Calculated properties

Task: estimate the LC-ωPBE result for cadmoindite (CdIn2S4) (using the r²SCAN-relaxed structure).
Answer: calculated direct band gap 7.27 eV
As measured, it has a smallest direct gap of 2.5 eV (300 K, reflectivity).

Task: estimate the LAK result for NaCl-type OSr (using the r²SCAN-relaxed structure).
Answer: calculated direct band gap 3.94 eV
Measurements on it find a smallest direct gap of 5.79 eV (at X, at an unstated temperature, by optical measurements, on a single crystal).

Q: What does HSE06 give for monoclinic O3Sm2 (remark: 4f levels left out)?
A: The calculated direct band gap is 5.40 eV.
Experiment gives O3Sm2 (B-form, C2/m) an optical gap of 5.04 eV (film, 298 K, UV absorption edge).

Task: estimate the CAM-B3LYP result for LaOBr in P4/nmm (on the r2SCAN structure).
Answer: calculated direct band gap 8.38 eV
In the lab, it shows a band gap of 5.35 eV (powder, diffuse reflectance).

Task: estimate the r2SCAN0 result for EuGa2Se4 in Fddd (geometry: r2SCAN-rVV10).
Answer: calculated direct band gap 3.11 eV

Q: What does BEEF-vdW give for Ba3Sr2Ti5O15 in C2/m?
A: The calculated direct band gap is 1.91 eV.
Measurements on Ba0.6Sr0.4TiO3 (alloy, Pm-3m) find a smallest direct gap of 3.55 eV (film, optical transmission).

Q: What does HSE06+D3 give for rhombohedral S in R-3?
A: The calculated direct band gap is 3.10 eV.

Task: estimate the LC-ωPBE result for calcite-type BGaO3 (using the r²SCAN-relaxed structure).
Answer: calculated direct band gap 12.13 eV

Task: estimate the HSE06 result for S3TaTl in Pnma.
Answer: calculated direct band gap 1.24 eV
As measured, it has an optical gap of 0.78 eV (at an unstated temperature).

Q: What does G0W0 from r2SCAN give for minium (O4Pb3) (using the r²SCAN-relaxed structure)?
A: The calculated direct band gap is 2.63 eV.

Q: What does r2SCAN0 give for Au2K2S4Sn in P-1?
A: The calculated direct band gap is 4.02 eV.

Q: What does G0W0 from r2SCAN give for normal spinel Al2MgO4 (using the r²SCAN-relaxed structure)?
A: The calculated direct band gap is 8.80 eV.

Q: What does HSE06 give for Ba2ZnV2O8 in P21/c?
A: The calculated direct band gap is 5.27 eV.

Task: estimate the G0W0 from r2SCAN result for rhombohedral BiI3 (geometry: r2SCAN-rVV10).
Answer: calculated direct band gap 3.60 eV
When it is measured, the smallest direct gap is 1.96 eV (single crystal, spectroscopic ellipsometry).

Task: estimate the r2SCAN0 result for CaCl2-type CaBr2 in Pnnm.
Answer: calculated direct band gap 7.04 eV

Q: What does G0W0 from r2SCAN give for NaCl-type IK (geometry: r2SCAN-rVV10)?
A: The calculated direct band gap is 6.58 eV.
In experiments on it, the band gap is 6.2 eV (rocksalt).